Simulation summary

| Crystal | Symmetry | Case | observed | Theory | Result |
|---|---|---|---|---|---|
| SrTi2HfO6 | No. 155 | under an applied pressure of 6 GPa | - | PBE | lattice constant a 5.552 Å; lattice constant c 12.89 Å; density 6.628 g/cm³; mean distance to the nearest neighbour 2.017 Å; shortest distance from Hf to its first shell of neighbours 2.043 Å; longest distance from Hf to its first shell of neighbours 2.043 Å |
| Fe2Pt3Ni3 | No. 65 | under uniaxial strain of +3% in the [010] direction | - | PBE | lattice constant a 7.520 Å; lattice constant b 7.836 Å; lattice constant c 3.603 Å; density 13.66 g/cm³; mean distance to the nearest neighbour 2.585 Å; shortest distance from Pt to its first shell of neighbours 2.605 Å |
| ScGaSi2O7 | No. 5 | - | - | PBEsol | lattice constant a 6.330 Å; lattice constant b 8.307 Å; lattice constant c 4.655 Å; density 3.924 g/cm³; mean distance to the nearest neighbour 1.706 Å; β of the conventional cell 102.0 ° |
| Sr2PtTeO6 | No. 12 | - | - | PBEsol | lattice constant a 10.84 Å; lattice constant b 5.472 Å; lattice constant c 5.840 Å; density 6.199 g/cm³; mean distance to the nearest neighbour 2.059 Å; β of the conventional cell 113.3 ° |
| AgO | No. 131 | (001) biaxial strain, ε = -1.6% | unstrained AgO (P21/c): density = 7.4 g/cm³ (pycnometer) | PBEsol | lattice constant a 3.175 Å; lattice constant c 5.572 Å; density 7.324 g/cm³; mean distance to the nearest neighbour 2.112 Å; shortest distance from O to its first shell of neighbours 2.112 Å; longest distance from O to its first shell of neighbours 2.112 Å |
| Nb5Ge3 | No. 140 | (110) biaxial strain, ε = -4.5% | unstrained Nb5Ge3 (W5Si3 type, I4/mcm): density = 8.55 g/cm³ (X-ray density); unstrained Nb5Ge3 (tetragonal, I4/mcm): a = 10.165, c = 5.135 Å (X-ray diffraction) | PBE | lattice constant a 6.678 Å; lattice constant c 11.52 Å; density 8.855 g/cm³; mean distance to the nearest neighbour 2.581 Å; shortest distance from Ge to its first shell of neighbours 2.485 Å; longest distance from Ge to its first shell of neighbours 2.879 Å |
| Sr2MnAlO5 | No. 46 | - | - | PBE+U | lattice constant a 16.08 Å; lattice constant b 5.424 Å; lattice constant c 5.431 Å |
| cubic NbN | - | - | a = 4.375 Å (B1), density = 8.36 g/cm³ (cubic, theoretical density) | LDA | lattice constant a 4.357 Å; density 8.585 g/cm³; mean distance to the nearest neighbour 2.179 Å |
| CsPtNiF6 | No. 74 | - | - | PBE+U | lattice constant a 7.288 Å; lattice constant b 8.254 Å; lattice constant c 10.32 Å |
| CaCuO2 | No. 123 | (001) biaxial strain, ε = +1.2% | unstrained CaCuO2 (tetragonal, P4/mmm): a = 3.85, c = 3.16 Å | LDA | lattice constant a 3.831 Å; lattice constant c 3.083 Å; density 4.977 g/cm³; mean distance to the nearest neighbour 2.051 Å; shortest distance from Ca to its first shell of neighbours 2.459 Å; longest distance from Ca to its first shell of neighbours 2.459 Å |
| Sr3AlNbO7 | I4mm | +0.5% biaxial strain in the (001) plane | - | PBEsol | lattice constant a 3.914 Å; lattice constant c 20.47 Å; density 5.239 g/cm³; mean distance to the nearest neighbour 2.073 Å; shortest distance from Nb to its first shell of neighbours 1.897 Å; longest distance from Nb to its first shell of neighbours 2.027 Å |
| PbSi4CGe4 | No. 44 | (001) biaxial strain, ε = +2% | - | r2SCAN | lattice constant a 3.854 Å; lattice constant b 3.993 Å; lattice constant c 27.36 Å; density 4.907 g/cm³; mean distance to the nearest neighbour 2.333 Å; shortest distance from C to its first shell of neighbours 2.103 Å |
| Al3In2As3Sb2 | Cm | - | - | PBEsol | lattice constant a 14.15 Å; lattice constant b 4.272 Å; lattice constant c 10.43 Å; density 4.715 g/cm³; mean distance to the nearest neighbour 2.543 Å; β of the conventional cell 119.5 ° |
| ordered PtGe0.375Si0.625 | No. 6 | - | - | LDA | lattice constant a 5.608 Å; lattice constant b 3.613 Å; lattice constant c 11.94 Å; density 13.17 g/cm³; mean distance to the nearest neighbour 2.419 Å; β of the conventional cell 90.19 ° |
| wurtzite CdS | P63mc | +2% biaxial strain in the (0001) plane | unstrained CdS (P63mc): a = 5.83 Å, density = 4.82 g/cm³ (300 K) | PBE | lattice constant a 4.284 Å; lattice constant c 6.709 Å; density 4.501 g/cm³; mean distance to the nearest neighbour 2.582 Å; shortest distance from Cd to its first shell of neighbours 2.582 Å; longest distance from Cd to its first shell of neighbours 2.591 Å |
| ScTaC2 | No. 166 | - | - | PBEsol | lattice constant a 3.170 Å; lattice constant c 15.77 Å; density 9.074 g/cm³; mean distance to the nearest neighbour 2.232 Å; shortest distance from Ta to its first shell of neighbours 2.210 Å; longest distance from Ta to its first shell of neighbours 2.210 Å |
| Ag5CuSn2 | Pmm2 | -4.5% uniaxial strain along [100] | - | PBEsol | lattice constant a 4.500 Å; lattice constant b 5.853 Å; lattice constant c 5.289 Å; density 10.02 g/cm³; mean distance to the nearest neighbour 2.814 Å; shortest distance from Cu to its first shell of neighbours 2.790 Å |
| BaMn5O7 | No. 186 | - | - | PBE+U | lattice constant a 6.327 Å; lattice constant c 10.54 Å |
| ordered Ta0.5Nb0.5N | No. 8 | - | - | PBE | lattice constant a 13.68 Å; lattice constant b 3.101 Å; lattice constant c 6.275 Å; density 11.55 g/cm³; mean distance to the nearest neighbour 2.171 Å; β of the conventional cell 101.9 ° |
| Sb2SSeTe | No. 160 | - | - | PBE+D3(BJ) | lattice constant a 4.058 Å; lattice constant c 28.21 Å; density 5.971 g/cm³; mean distance to the nearest neighbour 2.856 Å; shortest distance from S to its first shell of neighbours 2.712 Å; longest distance from S to its first shell of neighbours 2.712 Å |
| CuMnSb | No. 119 | (110) biaxial strain, ε = +0.75% | - | PBEsol | lattice constant a 4.236 Å; lattice constant c 5.983 Å; density 7.431 g/cm³; mean distance to the nearest neighbour 2.593 Å; shortest distance from Cu to its first shell of neighbours 2.593 Å; longest distance from Cu to its first shell of neighbours 2.593 Å |
| ZrNCl | - | atomically thin sheet | - | PBEsol | lattice constant a 3.582 Å; mean distance to the nearest neighbour 2.321 Å; height between the outermost atoms 6.170 Å |
| Cr5CuGe3 | No. 193 | - | - | PBE | lattice constant a 7.407 Å; lattice constant c 4.990 Å |
| 2H-MoS2 | No. 194 | under an applied pressure of 1 GPa | MoS2 (P63/mmc) at ambient pressure: a = 3.16 Å (300 K); MoS2 (molybdenite, P63/mmc) at ambient pressure: density = 5.05 g/cm³ | rev-vdW-DF2 | lattice constant a 3.158 Å; lattice constant c 12.14 Å; density 5.069 g/cm³; mean distance to the nearest neighbour 2.406 Å; mean distance from the S site to its 3 nearest neighbours 2.406 Å |
| TaNbO5 | No. 107 | under an applied pressure of 2 GPa | - | PBEsol | lattice constant a 5.228 Å; lattice constant c 9.508 Å; density 4.522 g/cm³; mean distance to the nearest neighbour 1.895 Å; shortest distance from O to its first shell of neighbours 1.872 Å; longest distance from O to its first shell of neighbours 1.920 Å |
| ordered In0.8Al0.2P0.2Sb0.8 | No. 99 | under an applied pressure of 4 GPa | - | PBEsol | lattice constant a 3.675 Å; lattice constant c 16.97 Å; density 7.276 g/cm³; mean distance to the nearest neighbour 2.971 Å; shortest distance from Al to its first shell of neighbours 2.999 Å; longest distance from Al to its first shell of neighbours 3.410 Å |
| hexagonal-diamond Ge | - | - | Ge (P63/mmc): a = 3.986, c = 6.577 Å (nanostructure, synchrotron X-ray diffraction); Ge (diamond, Fd-3m): density = 5.32 g/cm³ (298 K) | PBEsol | lattice constant a 3.997 Å; lattice constant c 6.587 Å; density 5.293 g/cm³; mean distance to the nearest neighbour 2.452 Å |
| monoclinic InGaO3 | No. 12 | - | - | PBE | lattice constant a 13.21 Å; lattice constant b 3.268 Å; lattice constant c 6.093 Å; density 5.999 g/cm³; mean distance to the nearest neighbour 1.925 Å; β of the conventional cell 101.8 ° |
| V2Co3Cu3 | No. 12 | under uniaxial strain of -1.5% in the [001] direction | - | PBEsol | lattice constant a 8.041 Å; lattice constant b 3.471 Å; lattice constant c 7.028 Å; density 8.872 g/cm³; mean distance to the nearest neighbour 2.422 Å; shortest distance from Co to its first shell of neighbours 2.391 Å |
| Al4P3As | Cm | -3.6% uniaxial strain along [010] | - | r2SCAN | lattice constant a 13.00 Å; lattice constant b 3.765 Å; lattice constant c 6.839 Å; density 2.773 g/cm³; mean distance to the nearest neighbour 2.360 Å; shortest distance from As to its first shell of neighbours 2.406 Å |
| sinoite (Si2N2O) | - | (001) biaxial strain, ε = -1.6% | Si2N2O (Cmc21): a = 8.872, b = 5.492, c = 4.849 Å (diffraction, on the paper's own axes); unstrained Si2N2O (orthorhombic, Cmc21): density = 2.81 g/cm³ (theoretical density) | PBEsol | lattice constant a 8.788 Å; lattice constant b 5.432 Å; lattice constant c 4.883 Å; density 2.854 g/cm³; mean distance to the nearest neighbour 1.665 Å; shortest distance from O to its first shell of neighbours 1.627 Å |
| L12 Fe3Ga | No. 221 | - | a = 3.701 Å (diffraction) | PBEsol | lattice constant a 3.599 Å; density 8.448 g/cm³; mean distance to the nearest neighbour 2.545 Å |